Simulation summary

mercury zinc telluride Hg₂ZnTe₃ (I4/mmm, #139) / DFT (PBEsol) / E_form: -0.08 eV atom⁻¹
B₄SbAsP₂ (Pm, #6), +3% shear strain between [010] and [001] / AM05 (remark: doubtful: the gap is so narrow that the bands may be inverted) / electron band mass: 0.31 m_e
Ba₃As₂S₈ (P3̄m1, #164), +1.5% biaxial strain in the (0001) plane, other dimensions held / DFT (PBEsol) / median of the energy distribution of optical transitions: 5.627 eV / strain energy per atom: 2.757 meV/atom / mean in-plane stress σ∥ (positive = tensile): 1.182 GPa
InBPAs (R3m, #160), on the lattice of GaBPAs / BEEF-vdW / N(E) within ~0.2 eV of EF: 0.216 states/eV per atom / average electron speed at the Fermi level: 3.837 10⁵ m/s
GaAsO3 (R3m) / DFT-LDA (remark: without LO-TO splitting) / highest Γ-point phonon frequency: 765 cm^-1
Ti-W-Mo-Al compound TiW₂Mo₄Al (R3m, #160), R3m order with 75% unlike pairs / optB88-vdW / theoretical energy band gap: 0.00 eV
lutetium gold silicide LuAuSi (P6̄m2, #187), +1.5% uniaxial strain along [0001] / HSE06 hybrid DFT / N(E) within ~0.2 eV of EF: 0.194 states/eV per atom
cubic Laves phase PbAu₂, -1.5% biaxial strain in the (001) plane / DFT-LDA (remark: without LO-TO splitting) / highest Γ-point phonon frequency: 227 cm^-1
nickel manganese titanium oxide NiMn₂TiO₆ (R3, #146) / r2SCAN meta-GGA / lowest optical phonon frequency at Γ (imaginary shown as negative): 166.7 cm^-1
lead mercury sulfide Pb₃Hg₂S₅ (I4/mmm, #139) / DFT-LDA / theoretical energy band gap: 0.00 eV
gold silver antimonide Au₅Ag₄Sb (P3m1, #156), at 8 GPa / r2SCAN meta-GGA / cell volume per atom: 19.1 Å3/atom
Ru₇Si₂O₁₂ (C2/c, #15) / r2SCAN meta-GGA (remark: doubtful: two programs disagree under PBEsol) / N(E) within ~0.4 eV of EF: 0.435 states/eV per atom
ordered Zr₀.₅Hf₀.₅Ga₂ (P6/mmm, #191) / r2SCAN meta-GGA / N(E) within ~0.2 eV of EF: 0.169 states/eV per atom
HgGe₂SnTe₄ (Cmmm, #65) / PET-OMat-S (machine-learned potential) / Voigt–Reuss–Hill shear modulus: 18.74 GPa / modulus of elasticity (Hill average): 49.26 GPa / Poisson's ratio from the Hill-averaged bulk and shear moduli: 0.314 / polycrystalline P-wave velocity: 3.156 km s⁻¹ / transverse elastic wave velocity in the polycrystal: 1.643 km s⁻¹ / θD from elastic constants: 177.9 K
β-oxygen (O), +2% biaxial strain in the (0001) plane / HSEsol (remark: doubtful) / hole effective mass (harmonic mean over directions): 5.104 m_e
Ag-Al compound Ag₂Al₃ (I4/mmm, #139) / SCAN+rVV10 / cell volume per atom: 16.3 Å3/atom
Ti-Cu-Al compound TiCu₃Al₈ (C222, #21), at 12 GPa / TASK / N(E) within ~0.4 eV of EF: 0.312 states/eV per atom
TiF₃Cl (Pm3̄m, #221) / LAK / cell volume per atom: 12.6 Å3/atom
manganese aluminum (MnAl) (P4/mmm, #123), spins parallel / PBEsol+SOC / theoretical energy band gap: 0.00 eV
C₅H₆N₂O₄ (P1̄, #2), +3% biaxial strain in the (010) plane / HSE06+D3 / cell volume per atom: 9.8 Å3/atom; vs experiment: unstrained C5H6N2O4 (P-1): volume = 9.88 Å³/atom (293 K, diffraction)
Sc-Hf-Mn compound Sc₅HfMn₄ (P4/mmm, #123) / r2SCAN meta-GGA / N(E) within ~0.2 eV of EF: 1.174 states/eV per atom / spin polarization around the Fermi energy: -30.06 % / Voigt–Reuss–Hill shear modulus: 36.17 GPa / modulus of elasticity (Hill average): 91.49 GPa / elastic tensor component C11: 101.3 GPa / elastic tensor component C12: 42.36 GPa
C₆N₆O₃ (P2₁, #4), at 4 GPa / r2SCAN+D4 (remark: doubtful) / hole effective mass (harmonic mean over directions): 3.123 m_e
Ba4PI5 (Immm) / r2SCAN meta-GGA / E_form: -2.01 eV atom⁻¹
InSrBaSbO₆ (F4̄3m, #216) / r2SCAN meta-GGA / cell volume per atom: 13.9 Å3/atom
WAg2Ni2 (C2/m), -2% biaxial strain in the (001) plane / r2SCAN meta-GGA / a-axis lattice constant: 8.543 Å / cell length b: 3.252 Å / c: 6.738 Å / ρ: 12.04 g/cc / mean distance to the closest neighbouring atom: 2.505 Å / shortest W–neighbor distance in the first coordination shell: 2.462 Å
VZnGa2 (I-4m2), +2.4% uniaxial strain along [001], other dimensions held / HSE06 hybrid DFT / N(E) within ~0.2 eV of EF: 0.292 states/eV per atom / average electron speed at the Fermi level: 6.870 10⁵ m/s
sodium silver iodide NaAgI₆ (P1̄, #2), +0.75% biaxial strain in the (001) plane / r2SCAN meta-GGA / strain energy per atom: 0.205 meV/atom / mean in-plane stress σ∥ (positive = tensile): 0.099 GPa
CoNi7B4 (Amm2), +1% uniaxial strain along [001] / DFT (PBEsol) / cell volume per atom: 8.5 Å3/atom
lutetium orthotantalate (LuTaO₄) (Cmc2₁, #36) / TASK / theoretical energy band gap: 4.58 eV
Al4SbAs3 (Amm2) / GFN1-xTB (tight binding) (remark: without LO-TO splitting) / highest Γ-point phonon frequency: 369 cm^-1
La-Lu-Pt-Sn compound La₃LuPt₄Sn₂ (Amm2, #38) / PET-OMat-S (machine-learned potential) / lowest optical phonon frequency at Γ (imaginary shown as negative): 39.89 cm^-1
neptunium palladium silicide NpPd₂Si₂ (I4/mmm, #139), +2.4% biaxial strain in the (110) plane / r2SCAN meta-GGA (remark: not the ground state) / N(E) within ~0.2 eV of EF: 0.705 states/eV per atom / spin polarization around the Fermi energy: 17.33 % / strain energy per atom: 11.94 meV/atom / mean in-plane stress σ∥ (positive = tensile): 4.271 GPa